When B4 Li2 O7 (I41cd) is measured, the volume is 8.89 Å³/atom (diffraction).
Task: estimate the r2SCANh result for B4 Li2 O7 (space group I4_1cd, tetragonal).
Answer: volume per atom 9 A^3/atom

Measurements on Cu1 Nb3 O8 (P21/c) find a volume of 11.67 Å³/atom (diffraction).
Q: What does B3LYP give for Cu1 Nb3 O8 (space group P2_1/c, monoclinic)?
A: The volume per atom is 12 A^3/atom.

Experiment gives MnS2 (Pa-3) a volume of 18.76 Å³/atom (diffraction).
Task: estimate the DFT-PBE result for pyrite-type MnS2.
Answer: volume per atom 18 A^3/atom

In experiments on MnSO4 (Cmcm), the volume is 12.09 Å³/atom (diffraction).
Task: estimate the r2SCAN0 result for MnSO4 (space group Cmcm).
Answer: volume per atom 12 A^3/atom